First-principles data

Ag2FeSiS4 [Pc] was studied in PBEsol+DMFT, where its maximum long-time d-shell magnetic moment in the paramagnetic phase equals 3.781 Bohr magnetons and its highest instantaneous on-site magnetic moment of the d electrons equals 3.818 Bohr magnetons.
Within DFT-r2SCAN, a neutral Ga-on-Na antisite in NaIn2GaF6 [Fm-3m] (40-atom cell) is found to have an average nearest-neighbor outward relaxation at the defect site of 0.053 Å and a maximum host-atom displacement of 0.053 Å.
A neutral As-on-Ga antisite defect (As(Ga)) (site 1 of 3) in In3Ga3As2Sb4 [P3m1, no. 156] (36-atom cell) was studied in DFT-r2SCAN, where its average nearest-neighbor outward relaxation at the defect site equals 0.126 Å and its maximum host-atom displacement equals 0.127 Å.
Within DFT-HSE06, CdSb2 [P-3m1, no. 164] is found to have a N(E) within ~0.4 eV of E_F of 0.376 states/eV per atom.
the Pt2NiCu3(100) surface [C2/m, no. 12] (15.6 Å film) was studied in DFT-r2SCAN, where its work function φ equals 4.88 eV.
Within DFT-r2SCAN, a neutral native N interstitial (N(i)) in Hf3TiC2N2 [C2/m, no. 12] (48-atom cell, from the pure elements) is found to have a formation enthalpy of 3.39 eV.
LaLuO3 [P3m1] was studied in DFT-r2SCAN, where its heat of formation equals -3.74 eV per atom.
The (11-20) surface of BeZn4S3Te2 [R3m] (3.9 Å film) was studied in DFT-HSE06, where its conduction band minimum below the vacuum level equals 2.64 eV.
the Ti3Ni3Ge2Si(10-10) surface [P-62m, no. 189] (10.7 Å film) was studied in DFT-HSE06 (remark: doubtful: it includes the strain energy of another functional's geometry), where its surface energy σ equals 2.39 J/m2.
Within HSE06+D3(BJ), Sb substituting for Bi in tetradymite-type Bi2Te2Se [R-3m] (1 in 14) is found to have a theoretical width of the largest electronic gap close to E_F of 0.481 eV and a theoretical HOMO-LUMO gap of 0.481 eV. Measurements on Bi2Te2Se (R-3m) find a band gap of 0.3 eV (n-type).
Within HISS, the MgIr2In(110) surface [Fm-3m, no. 225] (11.1 Å film) (remark: doubtful) is found to have a N(E) within ~0.2 eV of E_F of 0.240 states/eV per atom.
An In substitutional on Si (In(Si)) (9-fold site) in ScRh3Si7 [R-3c, no. 167] (1 in 28) was studied in DFT-PBEsol, where its N(E) within ~0.4 eV of E_F equals 0.138 states/eV per atom.
Within vdW-DF-cx, the Ag2Cu5(10-11) surface [R-3m, no. 166] (11.5 Å film) (remark: doubtful: it includes the strain energy of another functional's geometry) is found to have a surface energy σ of 1.58 J/m2.
the Y3Zn2Si4(001) surface [C2/m, no. 12] (15.7 Å film) was studied in DFT-HSE06, where its work function φ equals 4.32 eV.
Within DFT-r2SCAN, NaO [P42/mnm] (remark: doubtful: it relaxed to a cell whose proportions differ from the given one's by over 8%) is found to have an atomic volume of 14.2 A^3/atom. In experiments on NaO (P-62m), the volume is 12.40 Å³/atom (diffraction).
the MgZn2O3(11-20) surface [P-3m1, no. 164] (4.5 Å film) was studied in DFT-r2SCAN, where its surface energy σ equals 2.11 J/m2.